Simulation summary

[PBEsol] AlZnCo2Rh2Ti2 (space group No. 115), P-4m2 ordering, 67% unlike pairs: V/N = 12.8 Å³ per atom
[HSE06] GaRh2Ti (space group No. 225): density of states N(E) averaged over approximately EF ± 0.2 eV = 0.502 states/eV per atom, avg. Fermi velocity vF = 4.288 10⁵ m/s
[MACE-MPA-0 (machine-learned potential)] NiCo4WSi9 (space group No. 160), -2.4% uniaxial strain parallel to [1-100]: energy difference ΔE with respect to the unstrained lattice = 4.462 meV/atom, stress along the uniaxial loading direction (positive for tension) = -4.464 GPa
[PBEsol] NaBi2TaO6 (space group R3), R3 order with 46% unlike pairs: V/N = 14.4 Å³ per atom
[BLYP] Ba3As2S8 (space group No. 164), (0001) plane strained biaxially by +1.5%, remaining dimensions unchanged: calculated minimum direct energy gap = 1.264 eV
[r²SCAN] PdCs2F6 (space group No. 225): V/N = 20.3 Å³ per atom [measured: volume = 20.25 Å³/atom (diffraction)]
[PBEsol] Au3AgPt2Cr2 (space group No. 69): V/N = 15.7 Å³ per atom
[r2SCAN+D3(BJ)] C6H16Al2Cl4N2 (space group No. 2): hole effective mass mh* harmonically averaged over directions = 2.953 mₑ